DFT results

Within r2SCANh, rhombohedral AlAs₅BGa₃ (No. 160) is found to have a computed lowest direct band-gap energy E_dir of 0.782 eV.

Co2Ag3Ru3 (Amm2) was studied in MACE-MPA-0 (machine-learned potential) (remark: doubtful: it relaxed to a cell whose proportions differ from the given one's by over 8%), where its bulk modulus B0 equals 152 GPa.

Mo4Rh3Ni3 (P3m1) was studied in optPBE-vdW, where its DOS near EF (about ±0.2 eV) equals 1.396 states/eV per atom, its near-EF spin polarization equals -3.49 % and its largest on-site spin moment equals 0.167 μB.

Experiment gives unstrained Cr2Zr (Fd-3m) a volume of 15.65 Å³/atom (diffraction). Within PET-OMAD-S (machine-learned potential), α-Cr₂Zr (+3% biaxial strain in the (111) plane) is found to have an atomic volume of 14.9 Å3/atom.

rhombohedral BiInSe₂ (No. 160) (+1.5% uniaxial strain along [1-100], other dimensions held) was studied in DSH (remark: doubtful: the k-points may have missed a band edge, or a crossing of bands), where its computed band gap equals 0.65 eV.

Within AM05, BaPbCl4 (P4/mmm) is found to have a computed band gap of 3.23 eV.

W3Pb (Pm-3n) was studied in N12, where its bulk modulus B0 equals 242 GPa.

Co9AuSn2 (P-3m1) was studied in MACE-MPA-0 (machine-learned potential) (remark: without LO-TO splitting), where its highest-frequency Γ mode without LO–TO splitting equals 219 cm^-1.

orthorhombic BiLa₃Sb₃Y (No. 38) was studied in LAK (remark: doubtful: it includes the strain energy of another functional's geometry), where its E_form equals -1.27 eV atom⁻¹.

Within HSE06+D3, C4H3N3 (Pc) (remark: doubtful) is found to have an effective mass of electrons of 2.78 mₑ.

rhombohedral Ag₂Cu₂Zn (No. 166) was studied in r2SCAN, where its calculated density equals 9.423 g/cm³, its average distance from each atom to its closest neighbor equals 2.623 angstrom, its a-axis length equals 2.759 angstrom, its unit cell dimension c equals 32.74 angstrom and its average nearest-neighbor distance at the 12-coordinate Ag site equals 2.801 angstrom.

Al6N2P3As (P3m1) (+1% biaxial strain in the (0001) plane) was studied in r2SCAN, where its εzz (z normal to the (0001) plane) equals -0.571 %.

rock-salt ScBi (Fm-3m) was studied in HISS, where its DOS near EF (about ±0.4 eV) equals 0.108 states/eV per atom.

rhombohedral Al₆As₅P (No. 146) was studied in WC (remark: doubtful), where its effective mass of electrons equals 0.30 mₑ.

Within r2SCAN, monoclinic Mo₂O₈Ta (No. 12) (remark: doubtful: it includes the strain energy of another functional's geometry) is found to have an E_form of -2.39 eV atom⁻¹.

orthorhombic CuGa₄MnSc₂ (No. 38) was studied in LDA, where its DOS near EF (about ±0.2 eV) equals 0.589 states/eV per atom, its near-EF spin polarization equals -36.66 % and its largest on-site spin moment equals 2.346 μB.